Computed values

## cuprite (dicopper oxide)
MACE-MPA-0 (machine-learned potential) results
atomic volume: 13.2 Å³/atom
measured: volume 12.96 Å³/atom (diffraction)

## Mg$_3$Y$_2$As$_4$ in P-43m, no. 215, +1.5% (001) biaxial strain, out-of-plane dimension fixed
mBJ results
harmonic mean of the directional hole effective masses: 0.618 m_0

## WTeS6 in R-3
PET-OMAD-S (machine-learned potential) results
polycrystalline shear modulus in the Voigt-Reuss-Hill approximation: 16.95 GPa
isotropic Young's modulus in the Voigt–Reuss–Hill (VRH) scheme: 46.22 GPa
elastic tensor component C$_{11}$: 62.10 GPa
elastic tensor component C$_{12}$: 48.49 GPa
elastic tensor component C$_{13}$: 46.24 GPa
elastic tensor component C$_{33}$: 121.7 GPa

## InGa3Al2N6 in Cm, -1% biaxial strain in the (001) plane
HSE06@PBE results
theoretical band gap: 2.90 eV

## Si8C3Ge5 in Pm, at 4 GPa
DFT (r2SCAN) results
lattice parameter along the a axis: 5.910 angstrom
length of lattice vector b: 3.617 angstrom
c-axis lattice parameter: 12.42 angstrom
mass density: 3.901 g/cm3
average nearest-neighbor distance: 2.094 angstrom
minimum distance from C to its nearest neighbors: 1.889 angstrom

## HfSi$_5$C$_4$Ge$_2$ in Pmm2, no. 25
DFT-PBE results
atomic volume: 14.4 Å³/atom

## rock-salt indium mononitride
revPBE results
remark: doubtful
D(E) averaged from about 0.2 eV below to about 0.2 eV above E$_F$: 0.017 states/eV per atom

## SnSi$_5$ in P3m1, no. 156
GFN1-xTB (tight binding) results
remark: without LO-TO splitting
ω$_{max}$(Γ): 467 cm⁻¹

## LaYAl$_2$O$_6$ in I-42m, no. 121
DFT-PBEsol results
harmonic mean of the directional hole effective masses: 1.111 m_0

## Y$_2$NiSi$_3$ in P-6m2, no. 187
DFT-PBEsol results
mass density: 4.938 g/cm3
average nearest-neighbor distance: 2.525 angstrom
lattice parameter along the a axis: 3.969 angstrom
c-axis lattice parameter: 7.907 angstrom
average distance from the Y site to its 12 nearest neighbors: 3.026 angstrom

## Ti$_4$Al$_2$CP in P-3m1, no. 164
DFT-PBEsol results
N(E$_F$): 0.575 states/eV per atom

## zinc-blende gallium(III) antimonide
optB88-vdW results
atomic volume: 30.5 Å³/atom

## ordered Cd$_{0.5}$Zn$_{0.5}$O in P3m1, no. 156, (0001) biaxial strain, ε = +4.5%
DFT (r2SCAN) results
lattice parameter along the a axis: 3.548 angstrom
c-axis lattice parameter: 10.67 angstrom
mass density: 5.987 g/cm3
average nearest-neighbor distance: 2.057 angstrom
minimum distance from Zn to its nearest neighbors: 1.962 angstrom
longest Zn bond length in the first coordination shell: 2.093 angstrom

## V$_3$AlC$_2$ in P6$_3$/mmc, no. 194
MACE-MPA-0 (machine-learned potential) results
formation energy from the elements: -0.56 eV atom⁻¹

## ZrWSi$_4$ in Amm2, no. 38
PET-OMat-S (machine-learned potential) results
formation energy from the elements: -0.27 eV atom⁻¹

## ordered Cd$_{0.5}$Zn$_{0.5}$Ge$_2$O$_5$ in Amm2, no. 38
DFT-PBEsol results
atomic volume: 11.3 Å³/atom

## WMo3S8 in Imm2, +3% biaxial strain in the (010) plane, other dimensions held
PBE+D3(BJ) results
average nearest-neighbor distance: 2.422 angstrom
minimum distance from Mo to its nearest neighbors: 2.422 angstrom
longest Mo bond length in the first coordination shell: 2.431 angstrom

## titanium orthosilicate in Pnc2, no. 30, (001) biaxial strain, ε = -3%
DFT-PBE results
atomic volume: 8.8 Å³/atom

## ZnGeBr$_5$Cl, 2D form
PBE+D3 results
remark: doubtful
CBM depth below vacuum: 5.27 eV

## calcium trisulfide in Pmm2, no. 25, at 2 GPa
DFT-PBEsol results
volume change: -3.917 %

## InAlO$_3$ in Cm, no. 8, +2% (010) biaxial strain, out-of-plane dimension fixed
DFT-PBE results
energy relative to the unstrained structure: 7.806 meV/atom
avg. in-plane stress (+ = tension): 5.513 GPa

## CaCd$_2$As$_2$ in P-3m1, no. 164, (0001) biaxial strain, ε = -1.5%
DFT-PBE results
ε$_⊥$ (normal to the (0001) plane): 1.040 %

## RuZr$_3$Ni$_2$Si$_3$ in P3m1, no. 156
DFT (LDA) results
remark: doubtful
D(E) averaged from about 0.2 eV below to about 0.2 eV above E$_F$: 0.255 states/eV per atom

## FeIr$_3$ in Pm-3m, no. 221
DFT-PBE results
remark: not the ground state
compression modulus: 283 GPa

## hexagonal nickel monotelluride
MACE-MPA-0 (machine-learned potential) results
atomic volume: 18.7 Å³/atom
measured: volume 18.15 Å³/atom (diffraction)

## Cs2NaAuCl6 in I4/mmm, +2.4% biaxial strain in the (110) plane
DFT-PBE results
m$_e$*: 2.04 m_0

## scandium orthotantalate in I-4m2, no. 119
DFT-PBE results
lowest zone-centre optic mode frequency (negative when imaginary): 102.8 cm⁻¹

## W$_2$MoSi$_6$ in I4/mmm, no. 139
DFT-PBEsol results
atomic volume: 13.4 Å³/atom

## SnSi$_4$CGe$_4$ in Imm2, no. 44
MACE-MPA-0 (machine-learned potential) results
atomic volume: 20.4 Å³/atom

## KLaHf$_2$O$_6$ in Pmm2, no. 25
vdW-DF-cx results
remark: doubtful
harmonic mean of the directional hole effective masses: 1.696 m_0

## CoPd$_3$Ge$_2$ in Amm2, no. 38
DFT-PBEsol results
formation energy from the elements: -0.14 eV atom⁻¹

## Ta$_3$Mn$_2$C in P4$_1$32, no. 213
DFT-PBE results
atomic volume: 14.3 Å³/atom